DFT results

We ran PBEsol+DMFT at 600 K on Sr2Ir3O8 [R-3m] (double counting: following, bands: pbesol, kelvin: 600) and found that its magnetic-ion character at the poorer band edge in DMFT, set to 0 if gapless or if a wide band determines the gap is 0.00 %.
We ran DFT-r2SCAN on LiInO2 [I41/amd] and found that its computed electronic band gap is 2.55 eV. As measured, it has a band gap of 4.0 eV (tetragonal, powder, UV-vis diffuse reflectance).
When ZnCoSi2O6 [C2/c] is calculated with r2SCAN+U, the crystallographic density D_x is 4.16 g cm⁻³ and the formation energy with respect to competing phases is 12 meV atom⁻¹.
When SrPd2As2(1 1 2) surface [I4/mmm] is calculated with DFT-r2SCAN, the electron work function is 3.89 eV.
We ran DFT-r2SCAN on SrCaAl4O8(1 0 0) surface [P21] and found that its surface formation energy is 1.29 J/m2.
We ran DFT-r2SCAN on Hf2P [I4/mcm] and found that its crystallographic density D_x is 12.14 g cm⁻³, its atomization energy per atom is 6.42 eV/atom and its DOS at E_F is 0.47 per eV per atom.
When Zn2GeSiP4 [I-4] is calculated with AFQMC on cohesion (with the RPA's size correction), the auxiliary-field QMC cohesive energy E_coh is 3.529 eV/atom and the proportion of the cohesion energy arising from correlation effects is 50 %.
We ran DFT-r2SCAN on Ba2ZnGeSi2 [Fmmm] and found that its net magnetization is 0.00 μ_B/atom.
We ran DFT-r2SCAN on Na4GeO4 [P-1] and found that its G-modulus is 32 GPa and its Young's modulus (Y) is 81 GPa.
When Li3Sc5S8 [R-3m] is calculated with DFT-r2SCAN, the net magnetization is 0.00 μ_B/atom.
When ZrVFe [Amm2] is calculated with DFT-r2SCAN, the maximum on-site magnetic moment is 2.40 μB, the saturation magnetisation μ_0M_s is 0.18 T and the magnitude of the spin polarization at the Fermi level is 30 %.
When Ba7Hf(BO3)6 [R-3] is calculated with DFT-r2SCAN, the compression modulus is 60 GPa.
When NaHf2VF11 [C2/m] is calculated with r2SCAN+U, the computed minimum direct energy gap is 2.94 eV.
When HfMoSi(1 1 0) surface [Pnma] is calculated with DFT-r2SCAN, the electron work function is 3.94 eV.
We ran r2SCAN+U on Ag3FeV2O8 [C2/c] and found that its crystallographic density D_x is 5.63 g cm⁻³ and its formation energy with respect to competing phases is -4 meV atom⁻¹.
We ran ab initio molecular dynamics (r2SCAN, at a learned potential's melting point) on SrAu3Ge [P4/nmm] and found that its volume of the solid at the calculated melting point from ab initio molecular dynamics is 23.62 Å³/atom.
When the (001) surface of ZrNiZn4 [Cmcm] (no spin) is calculated with DFT-r2SCAN, the electron work function is 3.94 eV.
We ran DFT-r2SCAN on BeZnPb2As4 [I-4] and found that its atomic volume is 25.0 Å³/atom.
When L10 CuAu is calculated with DFT-r2SCAN, the crystallographic density D_x is 14.89 g cm⁻³, the formation energy with respect to competing phases is -7 meV atom⁻¹, the atomization energy per atom is 3.71 eV/atom and the DOS at E_F is 0.28 per eV per atom. When CuAu (tetra-auricupride, P4/mmm) is measured, the density is 15.03 g/cm³.
When Fe15Pt [Pm-3m] (double counting: fixed, kelvin: 600) is calculated with r2SCAN+DMFT at 600 K with a fixed double counting, the magnetic-ion character at the poorer band edge in DMFT, set to 0 if gapless or if a wide band determines the gap is 0.00 %.
We ran DFT-HSE06 on LiMgAs [F-43m] and found that its computed electronic band gap is 1.94 eV.
When Li2Mo3S4 [P-1] is calculated with DFT-r2SCAN, the computed electronic band gap is 1.53 eV.
When Au6Ga5 [Cm] is calculated with DFT-r2SCAN, the net magnetization is 0.00 μ_B/atom.
We ran DFT-r2SCAN on YCo3Ni2(10-11) surface [P6/mmm] and found that its surface formation energy is 2.15 J/m2.